Simulation summary

At the r2SCAN level, BeSe₂ [Pnnm, #58] (under 4 GPa pressure) shows a volume per atom of 17.0 A^3/atom. At the HSE06 level, Pd₂NpGe₂ [I4/mmm, #139] shows a net magnetic moment μ of 0.86 μB/atom. At the r2SCAN level, SnCoTiLi [F4̄3m, #216] (lattice fixed to that of LiTiRhSn) shows a net magnetic moment μ of 0.00 μB/atom. According to PBEsol, CsBrI₆ [R3̄m, #166] has a strong-absorption onset (α = 10 μm⁻¹) of 1.365 eV, an index of refraction at 589 nm of 3.743, an index of refraction at 193 nm of 2.240 and an Im(ñ) at 193 nm of 0.947. According to HSE06+D3(BJ), Re2SSeTe2 [R3m] has a theoretical energy band gap of 0.00 eV. According to PBEsol, SnFe₃ [P6₃/mmc, #194] has a DOS within ~0.2 eV of EF of 0.660 states/eV per atom, a spin polarization ratio near the Fermi energy of -7.63 % and a highest spin moment of any atom of 2.239 μB. In the lab, SnFe3 (P63/mmc) shows an ordered moment of 2.27 μB (single crystal, for Fe, 2 K, SQUID saturation magnetisation per Fe). According to MS2, bcc elemental chromium has a volume per atom of 11.1 A^3/atom. Measurements on it find a volume of 11.99 Å³/atom (diffraction). According to LDA, RbAg3F6 [Cmmm] (on the lattice of KAg3F6) has a DOS within ~0.2 eV of EF of 0.411 states/eV per atom. At the HSE06 level, Zn₄Au₅Ge [P4/mmm, #123] (under 4 GPa pressure) shows a DOS within ~0.2 eV of EF of 0.190 states/eV per atom. At the PET-MAD-S 1.6 (machine-learned potential) level, ZnNaRb₂F₆ [Fm3̄m, #225] shows a K0 of 45 GPa. According to SevenNet-0 (machine-learned potential), Mn₆Te₅S [R32, #155] (remark: not the ground state) has a lowest q = 0 optical phonon frequency ν_opt (minus sign if imaginary) of 46.34 1/cm. According to r2SCAN, Al₈GaInAs₄Sb₆ [Pm, #6] has a volume per atom of 27.2 A^3/atom.